When TaTi$_{2}$Ru$_{3}$ [P4/mmm, tetragonal] is calculated with OFR2, the average DOS within approximately ±0.2 eV of the Fermi level is 0.604 states/eV per atom.
We ran HSE06 on Ta2Ti2GeSi [P4mm] and found that its minimum optical phonon frequency ω$_{min}$ at the Γ point (imaginary modes negative) is 67.56 cm⁻¹.
When In$_{4}$AlSb$_{5}$ [I$\bar{4}$m2, tetragonal] is calculated with r2SCAN, the C$_{13}$ is 35.06 GPa, the C$_{33}$ is 67.05 GPa, the C$_{44}$ is 31.23 GPa, the polycrystalline Poisson's ratio ν (Hill average) is 0.275, the Vickers hardness predicted by an empirical model is 3.669 GPa and the polycrystalline longitudinal elastic wave velocity v$_{l}$ is 3.829 km/s.
We ran r2SCAN+D3(BJ)-ATM on Sr$_{6}$Te$_{4}$SSe [C2/m, monoclinic] and found that its formation energy is -2.2 eV atom⁻¹.
Measurements on unstrained YNbO4 (C2/c) find a volume of 12.36 Å³/atom (diffraction). We ran HISS on YNbO4 [P2/c] (+2.4% uniaxial strain along [100]) and found that its mean atomic volume is 12 Å³/atom.
We ran PET-OMAD-S (machine-learned potential) on ScTiP2 [I41/amd] and found that its C$_{44}$ is 42.01 GPa, its polycrystalline Poisson's ratio ν (Hill average) is 0.254, its polycrystalline longitudinal elastic wave velocity v$_{l}$ is 7.242 km/s, its aggregate shear-wave velocity V$_{S}$ is 4.160 km/s and its Debye temperature from elastic constants is 542.6 K.
When Sr2CdCu [R3m] is calculated with PBEsol, the minimum optical phonon frequency ω$_{min}$ at the Γ point (imaginary modes negative) is 70.06 cm⁻¹, the phonon-limited in-plane resistivity ρ$_{ab}$ at 300 K is 17.66 uOhm cm, the c-axis resistivity due to electron-phonon scattering at 300 K is 18.45 uOhm cm, the λ is 0.251 and the electron mean free path (EMFP) at 300 K is 10.39 nm.
We ran HSE06 on CsKPdH2 [R3m] (on the lattice of CsRbPdH2) and found that its calculated minimum vertical band gap is 2.690 eV.
We ran TASK on ScInY$_{2}$N$_{4}$ [C2/m, monoclinic] and found that its m$_{e}$* is 0.41 mₑ.
When In$_{2}$AlAs$_{2}$Sb [Cm, monoclinic] is calculated with PBEsol, the formation energy is -0.2 eV atom⁻¹.
When Y$_{2}$NO [R$\bar{3}$m, rhombohedral] is calculated with r2SCAN, the mean atomic volume is 14 Å³/atom.
We ran LDA on CsRbSn$_{2}$O$_{3}$ [R$\bar{3}$m, rhombohedral] and found that its m$_{e}$* is 0.29 mₑ.
In experiments on unstrained Zr2Ni (I4/mcm), the band gap is 0 eV (a metal, no gap). We ran LAK on C16 Zr$_{2}$Ni (under uniaxial strain of +1.5% in the [110] direction) and found that its calculated band gap E$_{g}$ is 0.0 eV.
When hexagonal Ga₂Ag₃Dy [P6/mmm, hexagonal] is calculated with HSE06, the calculated band gap E$_{g}$ is 0.0 eV.
When LiRh$_{2}$Mg [Fm$\bar{3}$m, cubic] is calculated with PET-OMat-S (machine-learned potential), the minimum optical phonon frequency ω$_{min}$ at the Γ point (imaginary modes negative) is 90.16 cm⁻¹.
When CdMgZn$_{3}$S$_{2}$Te$_{3}$ [Cm, monoclinic] is calculated with WC, the m$_{e}$* is 0.12 mₑ.